orthorhombic titanium dioxide (TiO₂) (space group Pbcn, #60), on the lattice of SnO2 by DFT (PBEsol) -> computed band gap 2.1 eV [experiment: TiO2 (Pbcn): band gap 3.18 eV (powder, nanostructure, valence-loss EELS and UV-VIS diffuse reflectance)]
monoclinic WMo₃S₅Se₃ (space group Pm, #6) by DFT (LDA) -> computed band gap 0.7 eV
tetragonal KNi₂Se₂ (space group I4/mmm, #139), +0.8% biaxial strain in the (001) plane by DFT (LDA) -> computed band gap 0.0 eV [experiment: unstrained KNi2Se2 (I4/mmm): band gap 0 eV (metallic, no gap)]
monoclinic MgZn₆O₇ (space group C2/m, #12), +2.4% uniaxial strain along [010] by DFT (PBE) -> computed band gap 1.3 eV
orthorhombic magnesium sulfate (MgSO₄) (space group Cmcm, #63), +3.6% shear strain between [010] and [100] by HSE06@PBE -> computed band gap 7.5 eV
ordered W₀.₅Mo₀.₅Se₂, two-dimensional (2D) nanosheet by DFT (r2SCAN) (remark: doubtful: the gap is so narrow that the bands may be crossed or inverted) -> computed band gap 0.0 eV
orthorhombic InBAsP (space group Pmn2₁, #31), -0.8% biaxial strain in the (001) plane by HSE06@PBE -> computed band gap 0.9 eV
monoclinic ordered WSe₀.₂₅Te₁.₇₅ (space group Pm, #6) by optB88-vdW -> computed band gap 0.8 eV
monoclinic LiO₈ (space group C2/m, #12), -1% biaxial strain in the (001) plane by PBE+D3(BJ) -> computed band gap 0.0 eV
GaAlN2 (space group Pmn21) by PBE0@PBE -> computed band gap 4.7 eV
Sn2ZnO3 (space group C2/m) by HSE06@PBE -> computed band gap 2.0 eV
NaVS2 (space group C2/m), +1.5% biaxial strain in the (001) plane by DFT (r2SCAN) (remark: doubtful: the gap is so narrow that the bands may be crossed or inverted) -> computed band gap 0.1 eV
monoclinic Hf₃W₃C₅ (space group Cm, #8), +0.5% biaxial strain in the (001) plane by DFT (PBE) -> computed band gap 0.0 eV
MgCdZnO3 (space group Cm) by PBEsol+U -> computed band gap 0.8 eV
hcp Nb (space group P63/mmc) by TPSS -> computed band gap 0.0 eV [experiment: Nb (phase not stated): band gap 0 eV (a metal, no gap)]
tetragonal ordered Sc₀.₅Al₀.₅N (space group P4/mmm, #123) by DFT (PBE) -> computed band gap 0.8 eV
Cs4SnO4 (space group C2/c) by revPBE -> computed band gap 2.5 eV
tetragonal In₅GaP₆ (space group P4̄m2, #115) by HSE06@PBE -> computed band gap 1.5 eV
rhombohedral ordered GaP₀.₈As₀.₂ (space group R3m, #160) by DFT (PBEsol) -> computed band gap 1.2 eV [experiment: GaP0.8As0.2 (alloy, F-43m): band gap 2.2 eV (300 K)]
BiSbTe₃, two-dimensional (2D) nanosheet by DFT (r2SCAN) -> computed band gap 1.0 eV
hexagonal ScYN₂ (space group P6̄m2, #187), at 5 GPa by revTPSS -> computed band gap 0.5 eV
tetragonal Cd₃F₂Br₄ (space group I4/mmm, #139), +2.4% biaxial strain in the (001) plane, other dimensions held by DFT (PBEsol) -> computed band gap 1.6 eV
YAlO3 (space group R-3c), at 2 GPa by SCAN -> computed band gap 5.7 eV
tetragonal aluminum niobate (AlNbO₄) (space group P4̄m2, #115) by HSE06@PBE -> computed band gap 4.3 eV